DFT results

1. epsilon-iron monosilicide, (001) face, 4.4 Å thick layer: PBE (remark: doubtful) CBM depth below vacuum 4.57 eV
2. Ge4STe3 (Cm), neutral F interstitial, 32-atom cell: r²SCAN maximum host-atom displacement 0.471 angstrom
3. WMoCuAl5 (P4/mmm): PBEsol length of lattice vector a 3.755 angstrom, lattice parameter c 8.179 angstrom
4. Au3 W1 (Fm-3m): PBE volume per atom 17.3 Å3/atom
5. O4 Si1 Sn1 (Cmmm): PBEsol volume per atom 10.0 Å3/atom
6. Ge1 Ir1 Ru1 Si1 (P4mm), (110) face, 8.2 Å thick layer: PBEsol average nearest-neighbour interatomic distance 2.499 angstrom, slab thickness d between the centres of the outermost atoms 6.490 angstrom, smallest interatomic separation 2.420 angstrom
7. Si1 Sn1 (R-3m), (0001) face, 13.7 Å slab, dangling bonds saturated with H: PBE+D3 ionization energy 4.44 eV
8. ScAlO3 (R3c), (11-20) surface, 10.2 Å film: LDA CBM depth below vacuum 3.25 eV
9. Pd1 Pt1 Si2 (Pmn21), neutral interstitial O, 32-site supercell, all Δμ = 0 relative to the elemental phases: SevenNet-l3i5 (machine-learned potential) ΔE_f -0.91 eV
10. Ni3Sn-type Mg3Cd, (0001) face, 7.7 Å thick layer: MACE-MPA-0 (machine-learned potential) surface energy 0.55 J m⁻²
11. H-LaBO3 (P21/m), (010) surface, 5.1 Å film: PBE ionization energy 6.53 eV
12. Co2 Mo1 Ni2 V1 (C2): PET-OMat-S (machine-learned potential) formation energy from the elements -0.08 eV per atom
13. Pt1 Ru5 (Pmmn), (010) face, 19.3 Å thick layer: SevenNet-0 (machine-learned potential) surface energy 2.82 J m⁻²
14. titanium diantimonide, (101)-oriented slab, ≈11 Å thick, Sb → Pb substitution at the outermost Sb sites: PBEsol density of states within about 0.2 eV of the Fermi energy 0.661 states/eV per atom
15. Ge1 Hf1 O8 Sn2 (Pm), neutral vacant Sn site (site 1 of 2), cell size N_atoms = 24: PBE (remark: doubtful) computed width of the largest electronic gap close to E_F 1.280 eV
16. β-silicon nitride (P63/m), (0001) face, 7.3 Å thick layer: PBE+D3(BJ) computed bandgap 1.96 eV [observed: bulk Si3N4 (amorphous): band gap 5.0 eV (298 K)]
17. S1 Sb4 Se3 Te2 (P1), neutral vacant Sb site (site 3 of 4), 30-site supercell, all Δμ = 0 relative to the elemental phases: rev-vdW-DF2 ΔE_f 1.87 eV
18. anti-CdCl2-type cesium monoxide, (11-20) face, 8.2 Å thick layer: optB88-vdW computed bandgap 0.69 eV [observed: bulk Cs2O (R-3m): optical gap 1.65 eV (an indirect edge, at 4.2 K, by optical absorption)]
19. TiNb7N8 (Pmm2), Ta substituting for Nb (site 5 of 5), 7.14% Ta: SCAN density of states within about 0.4 eV of the Fermi energy 0.265 states/eV per atom
20. InAl4As4Sb (Imm2), Ga substituting for Al (site 2 of 4), 1 in 12: LDA substitutional energy 0.18 eV
21. Bi4 S3 Te3, two-dimensional structure: PBEsol ΔE_mix vs. isostructural 2D Bi2Te3 and 2D Bi2S3 43.17 meV per atom
22. Pt1 S1 Te1 (P3m1), (11-20) face, 5.8 Å thick layer: PET-MAD-S 1.6 (machine-learned potential) surface energy 0.89 J m⁻²
23. YAlO3 (R-3c), (11-20) surface, 5.3 Å film: r²SCAN (remark: doubtful: it includes the strain energy of another functional's geometry) surface energy 1.41 J m⁻²
24. B8 Co1 Fe6 Ni1 (Pm): PBEsol mean Ni–neighbor distance (7 nearest neighbors) 2.123 angstrom, mean Co–neighbor distance (7 nearest neighbors) 2.099 angstrom
25. germanium monoselenide (Pnma), neutral vacant Se site, Se-rich chemical potentials, 32 atoms per supercell, biaxial ε_∥ = +2% in (100): LDA (remark: doubtful: it includes the strain energy of another functional's geometry) ΔE_f 2.62 eV
26. rhombohedral Bi2Se3 (R-3m), sheet, 3 layers: HSE06 CBM depth below vacuum 5.04 eV
27. BaSrHfSnO6 (I-4): PBE (remark: doubtful) reciprocal of the direction-averaged inverse hole effective mass 1.937 m0
28. stumpflite (PtSb): PBE length of lattice vector a 4.226 angstrom, lattice parameter c 5.540 angstrom [observed: a = 4.13 Å (NiAs type, X-ray diffraction)]
29. Al5 Ga3 Se4 Te4, two-dimensional structure: PBE (remark: doubtful) CBM depth below vacuum 3.82 eV
30. alpha-quartz silicon dioxide (P3121), (0001) face, 9.2 Å thick layer: SevenNet-l3i5 (machine-learned potential) surface energy 2.19 J m⁻² [observed: SiO2 (quartz, P3121): mean surface energy 0.78 J/m² (powder)]
31. Ag3 Ir3 Mo2 W4 (Pm): PBEsol density of states within about 0.4 eV of the Fermi energy 0.645 states/eV per atom
32. Cr1 Ge1 Mo1 Si1 (P21): PBE spin polarization around the Fermi energy 18.60 %, maximum local spin moment 1.430 Bohr magnetons